DFT results

| crystal | symmetry | method | atomic volume [Å3/atom] | experimental value |
|---|---|---|---|---|
| NiTa2Si2 | P4/mbm, no. 127 | DFT-r2SCAN | 14.2 | - |
| AlCoF6 | Cmm2, no. 35 | r2SCAN+U | 12.7 | - |
| ZnZrF6 | P-31c | DFT-PBE | 15.0 | - |
| Co2EuGe2 | I4/mmm, no. 139 | DFT-r2SCAN | 16.5 | - |
| AlPd2KO6 | P-31m, no. 162 | r2SCAN+rVV10 | 14.6 | - |
| CdCuCsS2 | I-4m2, no. 119 | DFT-r2SCAN | 24.9 | - |
| (CNCl)4(CCl4) | P-4 | r2SCAN+D4 | 22.8 | - |
| Al3GdC3 | P6_3/mmc, no. 194 | DFT-r2SCAN | 12.7 | - |
| Hg2Pt2Sr | I4/mmm, no. 139 | DFT-PBE | 23.8 | - |
| Nd4Zn3Al | Im-3m | DFT-r2SCAN | 25.2 | - |
| CuAgRb2F6 | P4/mmm, no. 123 | DFT-r2SCAN | 15.2 | - |
| MoTiLaBaO6 | C2/m, no. 12 | DFT-r2SCAN | 12.9 | - |
| BeCl2 | Ia-3d | DFT-r2SCAN | 25.8 | BeCl2 (Ibam): volume = 22.58 Å³/atom (diffraction) |
| Bi4La3Li3 | I-43d, no. 220 | DFT-r2SCAN | 27.0 | - |
| ordered In0.5Al0.5P | Pmn2_1, no. 31 | r2SCANh | 22.8 | - |
| bismuth orthoborate | R-3c, no. 167 | HSE06+D3 | 12.8 | BiBO3 (P21/c): volume = 13.07 Å³/atom (diffraction) |
| beta-iron tetraphosphide | C2/c, no. 15 | DFT-r2SCAN | 14.5 | volume = 14.55 Å³/atom (diffraction) |
| GdKSiTe4 | Pnma, no. 62 | DFT-r2SCAN | 38.0 | - |
| AcNaCs2I6 | Pmc2_1, no. 26 | r2SCAN+rVV10 | 45.6 | - |
| NiCo2O5B | Pbam, no. 55 | r2SCAN+U | 9.1 | - |
| LiV2Se4 | C2/m | DFT-r2SCAN | 19.9 | - |
| PbIn2Ni3 | P6/mmm, no. 191 | DFT-r2SCAN | 17.5 | - |
| Pb2Rb2O3 | R-3m, no. 166 | r2SCAN+rVV10 | 23.8 | - |
| LiFeF4 | P2/c | r2SCAN+U | 11.9 | - |